Calculated properties

Formula	Space group	System	Theory	Remark	Result	experiment
Bi3TeS6	P-1, no. 2	-	r2SCAN+rVV10	-	magnetic moment per atom 0.0 μB per atom	-
ScMgAu2Si2	P-6m2, no. 187	-	DFT (r2SCAN)	-	ΔHf -0.6 eV atom⁻¹	-
WRu3	P6_3/mmc, no. 194	-	DFT (r2SCAN)	-	ρ 14.40 g/cm^3; energy above the lowest-energy combination of other phases -3 meV atom⁻¹; cohesive energy (E_coh) 6.77 eV atom⁻¹; density of states at the Fermi level 1.00 per eV per atom	-
SrCa7Zr12O32	Cm, no. 8	-	DFT (r2SCAN)	-	cell volume per atom 14 Å³/atom	-
Cs5Au6	Cmmm	-	DFT (r2SCAN)	-	ρ 7.31 g/cm^3; energy above the lowest-energy combination of other phases 16 meV atom⁻¹; cohesive energy (E_coh) 2.52 eV atom⁻¹; density of states at the Fermi level 0.14 per eV per atom	-
RuTe8S7O32	P1	-	DFT (r2SCAN)	-	ΔHf -1.0 eV atom⁻¹	-
orthorhombic CaMnO3	-	-	DFT (r2SCAN)	-	ΔHf -2.6 eV atom⁻¹	formation enthalpy -1238 kJ/mol (powder)
Ho3Te2	Pnma, no. 62	(001)-oriented surface	DFT (r2SCAN)	-	surface formation energy 0.8 J m⁻²	-
KLaO2	R-3m	-	TASK	-	calculated Eg,dir^TASK − Eg,fund^TASK 0.00 eV	-
Hf3Nb2Ga3	P6_3/mcm, no. 193	(0001)-oriented surface	DFT (r2SCAN)	-	surface formation energy 2.3 J m⁻²	-
ScMn6GaSn5	P-6m2, no. 187	-	DFT (r2SCAN)	the magnetic order is undecided	largest local moment 3.57 Bohr magnetons; net magnetization 0.00 T; modulus of the electron spin polarization P(EF) 0.00 %; min(E_non-FM) − EFM -3 meV per magnetic atom	-
B2 ScRh	-	(111)-oriented surface	r2SCAN+rVV10	-	surface formation energy 2.3 J m⁻²	-
TiNiP2	Pnma, no. 62	-	DFT (r2SCAN)	-	bulk elastic modulus 154 GPa	-
Ag2In3	P-3m1	(11-20) surface	DFT (r2SCAN)	-	electron work function 4.2 eV	-
Y3Ag4Zn4	Immm, no. 71	-	DFT (r2SCAN)	-	bulk elastic modulus 76 GPa	-
Bi2SnSe4	R-3m, no. 166	-	optB86b-vdW	-	cell volume per atom 28 Å³/atom	-
orthorhombic Zr3N4	-	(101)-oriented surface	DFT (r2SCAN)	-	surface formation energy 1.7 J m⁻²	-
Hf2ZrGe2	P4/mbm, no. 127	(211)-oriented surface	the study of adsorption in HSE06 (starting from r2SCAN's structures)	-	HSE06-calculated hydrogen adsorption energy ΔE_H -1.36 eV; HSE06 adsorption energy of OH -2.35 eV; ΔE_ads(H) − ΔE_ads(OH) (HSE06) 0.99 eV	-
Nb5Si3	I4/mcm	(110) surface	DFT (PBEsol)	-	surface formation energy 2.8 J m⁻²	-
Ag8Ta3Nb4SbO24	I4/mmm, no. 139	(105)-oriented surface	DFT (r2SCAN)	perhaps lowered by a distortion	surface formation energy 1.1 J m⁻²	-
CoAl5	I4/mcm	temperature: 1600	PET-MAD	-	CTE anisotropy Δα (max − min over a, b and c) between 300 K and 1600 K, from MD using a universal MLIP 4.3 ppm/°C	-
MgV4O8	P-1, no. 2	-	r2SCAN+U	-	surface oxygen vacancy formation energy 4.69 eV	-
TlSbCl4	P2_1/c, no. 14	-	r2SCAN+rVV10	-	calculated band gap Eg 3.6 eV	-
Fe5CoGe6	P2/m, no. 10	-	DFT (r2SCAN)	-	G 73 GPa; Young modulus 183 GPa	-